Computed values

Mg2ZnN2 in P21/m by r²SCANh -> net magnetic moment μ 0.00 Bohr magnetons per atom
Na2Se3 in Cmc21 by r²SCAN+rVV10 -> crystal density 3.90 g/cc, atomization energy per atom 2.85 eV per atom
YMn2PdO6 in Cmmm by r²SCAN+U -> E_f -2.16 eV per atom
W2CoNiSi2 in Ama2 by r2SCAN -> shear modulus G 173 GPa, tensile modulus 435 GPa
KSbF6 in I4/m by PBE0 -> E_f -2.67 eV per atom
WRe2OsN in P63mc by r2SCAN -> bulk modulus B_0 400 GPa
NdCrO3 in Pnma by PBE -> E_f -2.71 eV per atom
BiThTiTaO8 in I-4 by r2SCAN -> volume 13.2 Å³ per atom
ScIr3B2 in P6/mmm, NSP calculation by r2SCAN -> bulk modulus B_0 274 GPa
LiLuPb in P63/mmc by r2SCAN -> volume 22.5 Å³ per atom
LiTlF4 in P3 by r2SCAN -> net magnetic moment μ 0.00 Bohr magnetons per atom
KNa2BN2 in I4/mmm by r2SCAN -> E_f -0.66 eV per atom
VB3O6 in P21/m by r²SCAN+U -> E_f -2.50 eV per atom
Fr2PdBr2Cl2 in I4/mmm by r²SCAN+rVV10 -> volume 33.2 Å³ per atom
La2Ni9B6 in R-3m by PBE -> volume 12.0 Å³ per atom
CuBrCl5 in P-1 by PBE -> maximum on-site magnetic moment 0.43 Bohr magnetons, magnetic polarization J 0.00 T, min(E_non-FM) − E_FM -3 meV per magnetic atom
Na5Co2F12 in P1 by r²SCAN+U (remark: the magnetic order is undecided) -> net magnetic moment μ 0.16 Bohr magnetons per atom
LiBaF3 in P63/mmc by r2SCAN -> crystal density 5.29 g/cc, atomization energy per atom 5.04 eV per atom; vs experimental value: LiBaF3 (Pm-3m): density = 5.237 g/cm³ (single crystal, 293 K, X-ray density)
VSCl in P-3m1 by r²SCAN+rVV10 -> E_exf 17.2 meV Å⁻²
Mn4CoNiPt2 in P4/mmm by r2SCAN -> volume 13.7 Å³ per atom
claudetite II (As2O3) by PET-MAD, harmonic (on a structure that the potential relaxed and DFT didn't) -> lowest Γ-point optical phonon frequency from a machine-learned potential (negative if imaginary) 18 cm^-1, ω_max(Γ) (MLIP, no LO-TO splitting) 817 cm^-1, lowest vibrational wavenumber among modes that double the unit cell (machine-learned force field, negative when imaginary) -5 cm^-1, upper limit of the phonon spectrum predicted by an ML potential 821 cm^-1; vs experimental value: highest zone-centre phonon = 814 cm⁻¹ (Raman)
Cs2NiVF6 in Fm-3m by r2SCAN -> net magnetic moment μ 0.50 Bohr magnetons per atom
KAg3S2 in C2/m by HSE06 -> computed direct band gap 1.18 eV
HfFe2Si2 in I4/mmm, NSP calculation by r2SCAN -> E_f -0.44 eV per atom